{"formula": "orthorhombic ordered W0.8Mo0.2", "sg": "Fmmm", "case": "[010] axis strained uniaxially by +1.6%", "xc": "DFT-r2SCAN", "calculated energy band gap [eV]": 0.0}
{"formula": "tetragonal ordered Ru3ZnSi0.5Ge1.5", "sg": "I4mm", "xc": "DFT-PBEsol", "enthalpy of formation [eV atom⁻¹]": -0.3}
{"formula": "rhombohedral Ti2CAs", "sg": "R-3m", "xc": "RPA@r²SCAN", "ΔE relative to P63/mmc [meV per atom]": 89.35}
{"formula": "RuGa3", "sg": "P42/mnm", "xc": "B3LYP", "calculated energy band gap [eV]": 1.3}
{"formula": "B4AlSb3As2", "sg": "Imm2", "case": "+0.75% uniaxial strain along [001]", "xc": "DFT-PBEsol", "remark": "without LO-TO splitting", "highest-frequency Γ mode without LO–TO splitting [cm⁻¹]": 625}
{"formula": "tetragonal ordered Hg0.6Zn0.4Te", "sg": "I-4m2", "xc": "BEEF-vdW", "remark": "doubtful: the differences between the cells may be largely numerical noise or rounding; without LO-TO splitting", "highest-frequency Γ mode without LO–TO splitting [cm⁻¹]": 170}
{"formula": "monoclinic TiSe2Br2", "sg": "C2/m", "xc": "r²SCAN+rVV10", "remark": "doubtful: it includes the strain energy of another functional's geometry", "enthalpy of formation [eV atom⁻¹]": -1.1}
{"formula": "Cd5SSe4", "sg": "I-4", "xc": "PET-OMat-S (machine-learned potential)", "bulk elastic modulus [GPa]": 46}
{"formula": "tetragonal Mg5ZnO6", "sg": "P4/mmm", "xc": "DFT-r2SCAN", "unit cell dimension a [angstrom]": 2.978, "unit-cell parameter c [angstrom]": 12.63, "mass density [g/cm³]": 4.196, "mean nearest-neighbor separation [angstrom]": 2.095, "shortest bond length from Zn to its first coordination sphere [angstrom]": 2.106, "longest Zn–X distance (X = first-shell neighbor) [angstrom]": 2.138}
{"formula": "CaF2-type FeSi2", "case": "+3.6% (001) biaxial strain", "xc": "WC", "atomic volume [A^3/atom]": 13, "observed": "unstrained FeSi2 (P4/mmm): volume 12.88 Å³/atom (diffraction)"}
{"formula": "rhombohedral LaY2Si6", "sg": "R-3m", "xc": "DFT (LDA)", "atomic volume [A^3/atom]": 19}
{"formula": "ZnAlAsS", "sg": "R3m", "case": "+3% biaxial strain in the (10-10) plane, other dimensions held", "xc": "DFT-r2SCAN", "remark": "without LO-TO splitting", "highest-frequency Γ mode without LO–TO splitting [cm⁻¹]": 375}
{"formula": "tetragonal LiAg2SbS4", "sg": "I-4", "case": "[110] axis strained uniaxially by +1%", "xc": "DFT-HSE06", "calculated energy band gap [eV]": 2.0}
{"formula": "rhombohedral CdSnAsSb", "sg": "R3m", "case": "[0001] axis strained uniaxially by +3%", "xc": "DFT-r2SCAN", "avg. transverse strain ε_T [%]": -0.465}
{"formula": "Cu2ZnGeS3Te", "sg": "Cm", "xc": "N12", "remark": "without LO-TO splitting", "highest-frequency Γ mode without LO–TO splitting [cm⁻¹]": 353}
{"formula": "CaMnBr6", "sg": "C2", "xc": "GW (G₀W₀@r²SCAN)", "calculated energy band gap [eV]": 2.2}